DFT results

rhombohedral MgTiN$_2$ in R$\bar{3}$m (lattice fixed to that of MgZrN$_2$) was studied in HSE06 hybrid DFT, where its computed band gap equals 1.55 eV.
Within r2SCAN meta-GGA, chalcopyrite MgSiN2 in I-42d (+1% biaxial strain in the (001) plane) is found to have a computed band gap of 4.09 eV. As measured, unstrained MgSiN2 (wurtzite-type superstructure, orthorhombic, Pna21) has a band gap of 5.6 eV (powder, X-ray absorption and emission spectroscopy).